According to M06-2X, Cs2MgCdSb2 (P-4m2) has a computed energy band gap of 2.81 eV.

At the rev-vdW-DF2 level, the (11-20) surface plane of AlZnCu2Sc4 (R-3m) (thickness t = 11.6 Å) shows a computed energy band gap of 0.00 eV.

At the HSE06 level, a two-dimensional structure of ordered GaTe0.5S0.5 shows a computed energy band gap of 2.31 eV.

According to HSE06, the (100) surface of MgNiSn2 (Cmmm) (11.5 Å film) has a computed energy band gap of 0.00 eV.

According to PBEsol, the (010) surface plane of Al5Co4Si (C2/m) (thickness t = 4.0 Å) has a computed energy band gap of 0.00 eV.

According to HSEsol, In2K3Br5 (I4/mmm) has a computed energy band gap of 2.43 eV.

According to HSE06, MoZnN2 (P6_3mc) has a computed energy band gap of 0.55 eV.

At the HISS+SOC level, the (11-20) surface plane of TaLa2LiO6 (R-3) (thickness t = 11.3 Å) (remark: doubtful: the cells may differ in a second way, such as a distortion that only some of them made, so their differences needn't come from the stated change) shows a computed energy band gap of 5.92 eV.

According to HSE06, the (100) surface plane of ordered Hg0.6Zn0.4Te (Imm2) (thickness t = 6.7 Å) has a computed energy band gap of 1.79 eV.

When bulk In (I4/mmm) is measured, the band gap is 0 eV (a metal, no gap). At the HSE06 level, the (10-11) surface plane of indium (P6_3/m) (thickness t = 8.2 Å) shows a computed energy band gap of 0.00 eV.

According to HSE06, the (0001) surface of MnPt3 (P63/mmc) (9.0 Å film) has a computed energy band gap of 0.00 eV.

According to HSEsol, the (010) surface plane of Sc6GeSe2S3 (C2/m) (thickness t = 16.8 Å) has a computed energy band gap of 0.00 eV.

At the HSE06 level, the (110) surface plane of Cd2OSe (Cmc2_1) (thickness t = 7.2 Å) (remark: doubtful: the cells may differ in a second way, such as a distortion that only some of them made, so their differences needn't come from the stated change) shows a computed energy band gap of 2.17 eV.

According to PBEsol, Zn4HgCdMg2Te8 (Amm2) has a computed energy band gap of 1.09 eV.

At the HSE06 level, the (110) surface plane of Ru3Ta5 (P4/mmm) (thickness t = 4.5 Å) shows a computed energy band gap of 0.00 eV.

At the HISS level, IrRu3Hf4 (I4/mmm) shows a computed energy band gap of 0.00 eV.

At the HSE06 level, FeHf2N2 (I4/mmm) shows a computed energy band gap of 0.00 eV.

According to r2SCAN+D3(BJ), a two-dimensional structure of ordered HfSe1.5Te0.5 (Pm) (1-layer) has a computed energy band gap of 0.37 eV.

According to rev-vdW-DF2, the (010) surface plane of PtTiGe2 (Pmc2_1) (thickness t = 19.3 Å) has a computed energy band gap of 0.00 eV.

At the r2SCAN+rVV10 level, Ag2Cu3F8 (C2/m) shows a computed energy band gap of 0.79 eV.

According to PBEsol, Hf7TiCo4Au4 (Cm) has a computed energy band gap of 0.00 eV.

According to HSE06, In4PtMg (I4/mcm) has a computed energy band gap of 0.00 eV.

At the HSE06 level, Cu2Pd7 (C2/m) shows a computed energy band gap of 0.00 eV.

At the TPSSh level, Sr2CaGa2P4 (P1) shows a computed energy band gap of 1.63 eV.

According to HSE06, the (010) surface plane of InCsBr3 (P-1) (thickness t = 22.5 Å) has a computed energy band gap of 3.68 eV.

When bulk HfS0.5Se1.5 (alloy, P-3m1) is measured, the band gap is 1.35 eV (300 K, optical absorption edge). According to HSE06+D3, a two-dimensional structure of ordered HfS0.5Se1.5 (P2/m) (1-layer) has a computed energy band gap of 1.34 eV.

At the r2SCAN+rVV10 level, Nb2CSSe (P3m1) shows a computed energy band gap of 0.00 eV.

At the PBEsol level, Pd4Au3Sn2 (C2/m) shows a computed energy band gap of 0.00 eV.

At the MS2 level, the (0001) surface of ScAl2Si2 (P-3m1) (12.3 Å film) shows a computed energy band gap of 0.00 eV.

At the HISS level, the (11-20) surface plane of ZnRbP (P6_3/mmc) (thickness t = 10.1 Å) shows a computed energy band gap of 2.07 eV.

According to r2SCAN, the (100) surface plane of Mo5V4 (I4/mmm) (thickness t = 9.1 Å) has a computed energy band gap of 0.00 eV.

According to HISS, the (11-20) surface of AlBAs2 (R3m) (3.7 Å film) has a computed energy band gap of 1.96 eV.